DFT results

We ran DFT-PBEsol on argutite (GeO2) and found that its elastic stiffness constant C44 is 142.0 GPa, its ν_VRH is 0.258, its longitudinal wave velocity of the polycrystalline aggregate is 8.134 km/s, its shear sound speed (polycrystalline) is 4.646 km/s and its θ_D from elastic constants is 727.7 K. In the lab, it shows a C44 of 161.5 GPa (rutile structure, 298 K), a Poisson's ratio of 0.256 (rutile, 293 K, Hill average of single-crystal elastic constants, ultrasonic pulse), a longitudinal speed of sound of 8.56 km/s (rutile, 293 K, Hill average of single-crystal elastic constants, ultrasonic pulse), a transverse speed of sound of 4.9 km/s (rutile, 298 K) and a Debye temperature of 773.3 K (rutile, 293 K, from elastic constants, Hill average of single-crystal elastic constants, ultrasonic pulse).
We ran PET-OMat-S (machine-learned potential) on rhombohedral Ge1 Mg1 N2 (R-3m, no. 166) and found that its elastic stiffness constant C44 is 116.2 GPa, its ν_VRH is 0.203, its longitudinal wave velocity of the polycrystalline aggregate is 8.383 km/s, its shear sound speed (polycrystalline) is 5.116 km/s and its θ_D from elastic constants is 788.6 K.
When GaAl2N3 (I-4m2) is calculated with PET-OMAD-S (machine-learned potential), the elastic stiffness constant C44 is 154.8 GPa, the ν_VRH is 0.259, the Vickers hardness predicted by an empirical model is 16.48 GPa, the longitudinal wave velocity of the polycrystalline aggregate is 8.886 km/s, the shear sound speed (polycrystalline) is 5.065 km/s and the θ_D from elastic constants is 758.6 K.
When tetragonal C1 Nb1 P1 Ti1 (P4/mmm, no. 123) is calculated with MACE-MPA-0 (machine-learned potential), the elastic stiffness constant C44 is 87.50 GPa, the ν_VRH is 0.269, the longitudinal wave velocity of the polycrystalline aggregate is 7.823 km/s, the shear sound speed (polycrystalline) is 4.397 km/s and the θ_D from elastic constants is 622.3 K.
When Pt is calculated with DFT-PBEsol, the elastic stiffness constant C44 is 80.26 GPa, the ν_VRH is 0.392, the longitudinal wave velocity of the polycrystalline aggregate is 4.201 km/s, the shear sound speed (polycrystalline) is 1.771 km/s and the θ_D from elastic constants is 241.7 K. In the lab, Pt (Fm-3m) shows a C44 of 76 GPa (fcc), a Poisson's ratio of 0.387 (polycrystal, 291 K, cast), a longitudinal speed of sound of 3.96 km/s (polycrystal, 293 K), a transverse speed of sound of 1730 m/s, or 1.73 km/s (293 K) and a Debye temperature of 240 K (calorimetric, low-temperature limit).
When tetragonal Al3 As2 N1 (I-4m2, no. 119) is calculated with PET-OMAD-S (machine-learned potential), the elastic stiffness constant C44 is 58.81 GPa, the ν_VRH is 0.283, the Vickers hardness predicted by an empirical model is 7.010 GPa, the longitudinal wave velocity of the polycrystalline aggregate is 6.337 km/s, the shear sound speed (polycrystalline) is 3.487 km/s and the θ_D from elastic constants is 443.6 K.
When cubic intermetallic AgCuIn (F-43m, no. 216) is calculated with DFT-PBEsol, the elastic stiffness constant C44 is 14.47 GPa, the isotropically averaged Drude plasma energy is 8.786 eV, the ⟨ρλ⟩ (orientational average) is 7.809 10⁻¹⁶ Ω m², the ν_VRH is 0.420, the longitudinal wave velocity of the polycrystalline aggregate is 3.545 km/s and the shear sound speed (polycrystalline) is 1.315 km/s.
When tetragonal TiVC2 (titanium vanadium carbide) (P4/mmm, no. 123) is calculated with MACE-MPA-0 (machine-learned potential), the elastic stiffness constant C44 is 156.7 GPa, the ν_VRH is 0.242, the longitudinal wave velocity of the polycrystalline aggregate is 10.34 km/s, the shear sound speed (polycrystalline) is 6.028 km/s and the θ_D from elastic constants is 940.5 K.
We ran PET-OMat-S (machine-learned potential) on tetragonal C1 Hf1 Si1 Zr1 (P4/mmm, no. 123) and found that its elastic stiffness constant C44 is 42.41 GPa, its ν_VRH is 0.304, its longitudinal wave velocity of the polycrystalline aggregate is 5.491 km/s, its shear sound speed (polycrystalline) is 2.914 km/s and its θ_D from elastic constants is 383.7 K.
When tetragonal Se1 Si1 Zr1 (P4/nmm, no. 129) is calculated with DFT-PBEsol, the elastic stiffness constant C44 is 88.57 GPa, the ν_VRH is 0.217, the longitudinal wave velocity of the polycrystalline aggregate is 6.092 km/s, the shear sound speed (polycrystalline) is 3.663 km/s and the θ_D from elastic constants is 459.8 K.
We ran MACE-MPA-0 (machine-learned potential) on tetragonal intermetallic TaW2 (I4/mmm, no. 139) and found that its elastic stiffness constant C44 is 106.4 GPa, its ν_VRH is 0.330, its longitudinal wave velocity of the polycrystalline aggregate is 5.207 km/s, its shear sound speed (polycrystalline) is 2.623 km/s and its θ_D from elastic constants is 342.6 K.
When trigonal intermetallic Ru2RhNi (P3m1, no. 156) is calculated with MACE-MPA-0 (machine-learned potential), the elastic stiffness constant C44 is 108.7 GPa, the ν_VRH is 0.279, the longitudinal wave velocity of the polycrystalline aggregate is 6.278 km/s, the shear sound speed (polycrystalline) is 3.474 km/s and the θ_D from elastic constants is 486.2 K.
We ran PET-OMAD-S (machine-learned potential) on anti-CdCl2-type Cs2O (under an applied pressure of 1.5 GPa) and found that its elastic stiffness constant C44 is 15.30 GPa, its ν_VRH is 0.206, its longitudinal wave velocity of the polycrystalline aggregate is 2.600 km/s, its shear sound speed (polycrystalline) is 1.583 km/s and its θ_D from elastic constants is 169.3 K.
We ran PET-OMAD-S+D3(BJ) (machine-learned potential) on tetragonal Al2 As1 B1 Sb2 (I-4m2, no. 119) and found that its elastic stiffness constant C44 is 46.88 GPa, its ν_VRH is 0.287, its Vickers hardness predicted by an empirical model is 5.399 GPa, its longitudinal wave velocity of the polycrystalline aggregate is 5.029 km/s, its shear sound speed (polycrystalline) is 2.750 km/s and its θ_D from elastic constants is 323.7 K.
We ran PET-OMAD-S (machine-learned potential) on SrAuSb (P63/mmc) and found that its elastic stiffness constant C44 is 24.73 GPa, its ν_VRH is 0.258, its longitudinal wave velocity of the polycrystalline aggregate is 3.379 km/s, its shear sound speed (polycrystalline) is 1.931 km/s and its θ_D from elastic constants is 212.3 K.
When D022 TaGa3 is calculated with PET-OMat-S (machine-learned potential), the elastic stiffness constant C44 is 66.82 GPa, the ν_VRH is 0.262, the longitudinal wave velocity of the polycrystalline aggregate is 4.757 km/s, the shear sound speed (polycrystalline) is 2.701 km/s and the θ_D from elastic constants is 354.6 K.
We ran DFT-PBEsol on Heusler ScAu2Al and found that its elastic stiffness constant C44 is 37.31 GPa, its ν_VRH is 0.408, its longitudinal wave velocity of the polycrystalline aggregate is 3.846 km/s, its shear sound speed (polycrystalline) is 1.514 km/s and its θ_D from elastic constants is 197.8 K.
We ran PET-OMAD-S (machine-learned potential) on AlB2-type NbB2 (under an applied pressure of 8 GPa) and found that its elastic stiffness constant C44 is 243.1 GPa, its ν_VRH is 0.183, its longitudinal wave velocity of the polycrystalline aggregate is 8.679 km/s, its shear sound speed (polycrystalline) is 5.407 km/s and its θ_D from elastic constants is 858.3 K. In the lab, NbB2 (P6/mmm) at ambient pressure shows a Debye temperature of 617 K (calorimetric, low temperature, acoustic modes only convention, low-temperature heat capacity).
When trigonal Ca1 Ga1 H1 Si1 (P3m1, no. 156) (+3% equibiaxial strain in (0001)) is calculated with DFT-PBEsol, the elastic stiffness constant C44 is 37.48 GPa, the strain energy per atom is 15.78 meV atom⁻¹, the ν_VRH is 0.173, the longitudinal wave velocity of the polycrystalline aggregate is 5.445 km/s, the shear sound speed (polycrystalline) is 3.422 km/s and the θ_D from elastic constants is 435.6 K.
We ran DFT-PBEsol on W and found that its elastic stiffness constant C44 is 148.5 GPa, its ν_VRH is 0.296, its longitudinal wave velocity of the polycrystalline aggregate is 5.240 km/s, its shear sound speed (polycrystalline) is 2.823 km/s and its θ_D from elastic constants is 374.6 K. Experiment gives W (Im-3m) a C44 of 161 GPa (bcc, single crystal, 298 K), a Poisson's ratio of 0.28 (bcc), a longitudinal speed of sound of 5220 m/s (298 K, annealed), a transverse speed of sound of 2887 m/s (293 K) and a Debye temperature of 388 K (bcc, 0 K, calorimetric).
We ran MACE-MPA-0 (machine-learned potential) on tetragonal VTaO4 (vanadium tantalum oxide) (I-4m2, no. 119) and found that its elastic stiffness constant C44 is 32.04 GPa, its ν_VRH is 0.351, its longitudinal wave velocity of the polycrystalline aggregate is 5.693 km/s, its shear sound speed (polycrystalline) is 2.727 km/s and its θ_D from elastic constants is 389.4 K.
When MoTi2N3 (I4/mmm) is calculated with PET-OMAD-S (machine-learned potential), the elastic stiffness constant C44 is 77.59 GPa, the ν_VRH is 0.309, the longitudinal wave velocity of the polycrystalline aggregate is 7.978 km/s, the shear sound speed (polycrystalline) is 4.191 km/s and the θ_D from elastic constants is 658.7 K.
When TiAgCuAl (P4mm) is calculated with SevenNet-0 (machine-learned potential) (remark: doubtful: it relaxed to a cell whose proportions differ from the given one's by over 8%), the elastic stiffness constant C44 is 70.31 GPa, the ν_VRH is 0.368, the longitudinal wave velocity of the polycrystalline aggregate is 5.090 km/s, the shear sound speed (polycrystalline) is 2.329 km/s and the θ_D from elastic constants is 317.8 K.
When rhombohedral Cd1 S1 Se1 Zn1 (R3m, no. 160) is calculated with PET-OMAD-S (machine-learned potential), the elastic stiffness constant C44 is 19.50 GPa, the ν_VRH is 0.334, the longitudinal wave velocity of the polycrystalline aggregate is 4.168 km/s, the shear sound speed (polycrystalline) is 2.079 km/s and the θ_D from elastic constants is 242.6 K.
When tetragonal intermetallic Ti2CuAl (I4/mmm, no. 139) is calculated with EAM (force field), the elastic stiffness constant C44 is 56.14 GPa, the ν_VRH is 0.350, the longitudinal wave velocity of the polycrystalline aggregate is 5.525 km/s, the shear sound speed (polycrystalline) is 2.653 km/s and the θ_D from elastic constants is 351.8 K.
When rhombohedral ordered Hg0.5Cd0.5Se (R3m, no. 160) is calculated with Stillinger-Weber (force field), the elastic stiffness constant C44 is 22.25 GPa, the ν_VRH is 0.298, the longitudinal wave velocity of the polycrystalline aggregate is 3.491 km/s, the shear sound speed (polycrystalline) is 1.874 km/s and the θ_D from elastic constants is 205.4 K.
We ran PET-OMAD-S (machine-learned potential) on trigonal SrGaSnH (strontium gallium tin hydride) (P3m1, no. 156) and found that its elastic stiffness constant C44 is 30.54 GPa, its ν_VRH is 0.230, its longitudinal wave velocity of the polycrystalline aggregate is 3.798 km/s, its shear sound speed (polycrystalline) is 2.248 km/s and its θ_D from elastic constants is 268.1 K.
When cubic Na (Im-3m, no. 229) is calculated with DFT (r2SCAN), the elastic stiffness constant C44 is 6.30 GPa, the isotropically averaged Drude plasma energy is 6.102 eV, the ⟨ρλ⟩ (orientational average) is 14.36 10⁻¹⁶ Ω m² and the ν_VRH is 0.335. When it is measured, the C44 is 4.19 GPa (single crystal, 299 K, adiabatic), the plasma energy is 5.7 eV (Drude fit to optical data) and the Poisson's ratio is 0.342 (bcc).
We ran PET-OMAD-S (machine-learned potential) on tetragonal intermetallic Ta2RuCu (P4mm, no. 99) and found that its elastic stiffness constant C44 is 105.6 GPa, its ν_VRH is 0.348, its longitudinal wave velocity of the polycrystalline aggregate is 4.672 km/s, its shear sound speed (polycrystalline) is 2.257 km/s and its θ_D from elastic constants is 305.8 K.
We ran DFT-PBEsol on c-BAs and found that its elastic stiffness constant C44 is 148.8 GPa, its ν_VRH is 0.151, its Vickers hardness predicted by an empirical model is 19.32 GPa, its longitudinal wave velocity of the polycrystalline aggregate is 7.731 km/s, its shear sound speed (polycrystalline) is 4.955 km/s and its θ_D from elastic constants is 677.9 K. When BAs (F-43m) is measured, the C44 is 149 GPa (zinc blende, single crystal, 300 K, picosecond ultrasonics with literature bulk modulus), the Poisson's ratio is 0.22 (cubic), the microindentation hardness is 19 GPa and the Debye temperature is 800 K (zincblende).
We ran DFT-PBEsol on B1 NbC (under an applied pressure of 7.5 GPa) and found that its elastic stiffness constant C44 is 175.4 GPa, its ν_VRH is 0.236, its longitudinal wave velocity of the polycrystalline aggregate is 8.988 km/s, its shear sound speed (polycrystalline) is 5.281 km/s and its θ_D from elastic constants is 789.4 K. In the lab, NbC (NaCl type, Fm-3m) at ambient pressure shows a Debye temperature of 740 K (from elastic constants). In the lab, NbC (fcc, Fm-3m) at ambient pressure shows a Poisson's ratio of 0.21. In the lab, NbC (rock salt, Fm-3m) at ambient pressure shows a C44 of 150 GPa (single crystal).
We ran DFT-PBEsol on zircon (ZrSiO4) and found that its elastic stiffness constant C44 is 103.8 GPa, its highest Γ-point phonon frequency of the simulation cell is 999.0 cm^-1, its ν_VRH is 0.301, its longitudinal wave velocity of the polycrystalline aggregate is 8.760 km/s, its shear sound speed (polycrystalline) is 4.678 km/s and its θ_D from elastic constants is 701.1 K. Experiment gives ZrSiO4 (I41/amd) a C44 of 113.1 GPa (single crystal, 295 K, adiabatic), a Poisson's ratio of 0.25 (zircon, 298 K), a longitudinal speed of sound of 8.935 km/s (zircon, single crystal, 298 K, Hill average from single-crystal elastic constants, ultrasonic pulse), a transverse speed of sound of 4.828 km/s (zircon, single crystal, 298 K, Hill average from single-crystal elastic constants, ultrasonic pulse) and a Debye temperature of 725 K (zircon, derived from elastic constants).